DFT results

[r2SCAN] MoSi2 (I4/mmm), C11b structure, under a constant hydrostatic pressure of 8 GPa: unit-cell edge length a = 3.163 Å, lattice constant c = 7.744 Å [measured: MoSi2 (tetragonal MoSi2-type, I4/mmm) at ambient pressure: a = 3.205, c = 7.845 Å (powder X-ray diffraction)]
[r2SCAN] TaNiB (Cmcm), axis convention c < a < b: unit-cell edge length a = 3.266 Å, b-axis length = 13.210 Å, lattice constant c = 3.053 Å
[LDA] layered hexagonal (held flat) GaN with La on 16.7% of the cation sites, clamped to the wurtzite phase's (0001) plane at -1% biaxial strain, one quasi-random Ga40La8N48 cell (remark: not checked against measurements): cell parameter a = 3.252 Å, c = 5.603 Å
[PBEsol] polar orthorhombic (Pca21) Hf0.5Zr0.5O2 with Ca on 9.38% of the cation sites and compensating vacancies on 4.69% of the O sites, stress-free, one quasi-random Zr15Hf14Ca3O61 cell (remark: not checked against measurements; a more distorted form of the stress-free polar phase is lower): cell parameter a = 5.237 Å, b-axis length = 5.059 Å, c = 5.127 Å
[r2SCAN] LiMg2Ga (Fm-3m): unit-cell edge length a = 6.616 Å [measured: a = 6.569 Å (diffraction)]
[r2SCAN+rVV10] polar Pca2₁ ZrO2 with cation-site Y and anion-site F fractions of 3.12% and 1.56% respectively, no applied stress, one SQS realization with cell contents Zr31YO63F (remark: not checked against measurements): cell parameter a = 5.278 Å, b-axis length = 5.070 Å, c = 5.095 Å
[r2SCAN] BaCu2Sb2 (P4/nmm): unit-cell edge length a = 4.692 Å, lattice constant c = 10.727 Å
[LDA] magnesium-doped wurtzite ZnO (25% of cation sites), no applied stress, one SQS realization with cell contents Zn36Mg12O48 (remark: not checked against measurements): cell parameter a = 3.200 Å, c = 5.129 Å
[PBEsol] magnesium- and hafnium-codoped wurtzite GaN, with 16.7% and 16.7% of cation sites occupied, respectively, (0001)-oriented film at -2% biaxial strain, single Ga32Mg8Hf8N48 special quasirandom structure (remark: not checked against measurements): cell parameter a = 3.217 Å, c = 5.308 Å
[r2SCAN+rVV10] rutile TiO2 with 1 Al for Ti and 1 V for Ti in 8 formula units, lowest arrangement found, stress-free, space group P1, the ideal rutile cell's axes a ≤ b (remark: not checked against measurements): lattice parameter along the a axis = 4.568 Å, cell length b = 4.572 Å, lattice constant c = 2.926 Å, unit-cell volume per formula unit (V/Z) = 30.55 Å3, maximum deviation of the cell angles from 90° = 1.0 degrees
[r2SCAN] sphalerite-type GaN with Er occupying 33.3% of the cation sublattice, no applied stress, one SQS realization with cell contents Ga32Er16N48 (remark: not checked against measurements): cell parameter a = 4.732 Å
[PBEsol] zinc blende AlN with Sc on 12.5% of the cation sites, stress-free, one quasi-random Al42Sc6N48 cell: cell parameter a = 4.436 Å
[r2SCAN+rVV10] layered hexagonal (held flat) GaN with La on 8.33% of the cation sites, clamped to the wurtzite phase's (0001) plane at -1% biaxial strain, one quasi-random Ga44La4N48 cell (remark: not checked against measurements): cell parameter a = 3.216 Å, c = 5.583 Å
[RPBE] CaAg (Cmcm): unit-cell edge length a = 4.156 Å, b-axis length = 11.6122 Å, lattice constant c = 4.7685 Å [measured: a = 4.08, b = 11.48, c = 4.65 Å (diffraction, on the paper's own axes)]
[PBEsol] cubic rocksalt (B1) AlN with magnesium and zirconium substituting 16.7% and 16.7% of the cations, respectively, no applied stress, one SQS realization with cell contents Al32Mg8Zr8N48 (remark: not checked against measurements): cell parameter a = 4.211 Å
[RPBE] CaF2-type PtGa2: unit-cell edge length a = 6.060 Å [measured: a = 5.92 Å (fluorite, 298 K)]
[PBEsol] cation-deficient rocksalt Al0.67Sc0.33N with 6.25% Ti and 2.08% compensating vacancies on the cation sublattice, no applied stress, one SQS realization with cell contents Al28Sc16Ti3N48 (remark: not checked against measurements): cell parameter a = 4.223 Å
[HSE06] magnesium- and tantalum-codoped wurtzite AlN, with 25% and 12.5% of cation sites occupied, respectively, no applied stress, one SQS realization with cell contents Al30Mg12Ta6N48 (remark: not checked against measurements): cell parameter a = 3.220 Å, c = 5.050 Å
[r2SCAN] layered hexagonal (held flat) Al0.75Sc0.25N with B on 2.08% of the cation sites, stress-free, one quasi-random Al35Sc12BN48 cell (remark: not checked against measurements): cell parameter a = 3.375 Å, c = 4.290 Å
[LDA] boron-doped wurtzite GaN (4.17% of cation sites), (0001)-oriented film at -3% biaxial strain, single Ga46B2N48 special quasirandom structure (remark: not checked against measurements): cell parameter a = 3.033 Å, c = 5.176 Å
[LDA] coherent rutile TiO2/SiO2 multilayer with periodic (100) stacking, 1 and 1 cation planes in turn, stress-free, space group Cmmm, the ideal rutile cell's axes (remark: not checked against measurements): lattice parameter along the a axis = 4.396 Å, cell length b = 4.396 Å, lattice constant c = 2.767 Å, unit-cell volume per formula unit (V/Z) = 26.73 Å3, maximum deviation of the cell angles from 90° = 0.5 degrees
[LDA] wurtzite GaN with Sc on 41.7% of the cation sites, with the dopants filling whole columns along c, stress-free, Ga28Sc20N48 cell: cell parameter a = 3.306 Å, c = 5.110 Å
[r2SCAN] cubic rocksalt (B1) AlN with calcium and vanadium substituting 8.33% and 4.17% of the cations, respectively, no applied stress, one SQS realization with cell contents Al42Ca4V2N48 (remark: not checked against measurements): cell parameter a = 4.128 Å
[LDA] scandium-doped wurtzite AlN (33.3% of cation sites), (0001)-oriented film at -3% biaxial strain, single Al32Sc16N48 special quasirandom structure (remark: not checked against measurements): cell parameter a = 3.148 Å, c = 5.112 Å